DFT results

| Compound | Space group | System | Functional | Cell volume per atom [Å³ per atom] | experimental value |
|---|---|---|---|---|---|
| ordered Al0.5Ga0.5Sb0.75As0.25 | P3m1 | - | r²SCAN | 27.4 | - |
| Ag4 In1 | I4/m | - | GGA-PBEsol | 17.5 | - |
| O6 Pd1 Sr2 Zr1 | Fm-3m | - | r²SCAN | 13.0 | - |
| In4Al2P3Sb3 | P3m1 | +0.8% uniaxial strain along [11-20] | MACE-MPA-0 (machine-learned potential) | 29.2 | - |
| Cr3 Mo1 Ru2 | R-3m | - | MACE-MPA-0 (machine-learned potential) | 13.2 | - |
| Ge2 Ir1 | Pnnm | - | HSE | 17.0 | - |
| ordered ZnS0.375Se0.125Te0.5 | P3m1 | - | Stillinger-Weber (force field) | 24.6 | - |
| MnFeSn2 | Fm-3m | - | MS1 | 18.6 | - |
| Nb3Mo2WRu3Ni3 | P-1 | - | r2SCAN+rVV10 | 14.2 | - |
| Al1 Zn3 | Imm2 | - | HSE | 15.8 | - |
| Sr2AgGa | P4/mmm | - | MS2 | 29.4 | - |
| Cl6 Cs3 In1 | R-3 | - | r²SCAN | 37.1 | - |
| hexagonal-diamond Ge | P63/mmc | -1% uniaxial strain along [1-100] | optB88-vdW | 24.2 | unstrained Ge (Fd-3m): volume = 22.63 Å³/atom (298 K, diffraction) |
| Ba1 S3 Sn1 | C2/m | - | HSEsol | 25.1 | - |
| Al1 In5 P6 | P3m1 | - | GGA-PBEsol | 24.5 | - |
| In1 Mg1 Pt2 | I4/mmm | - | HSE | 16.5 | - |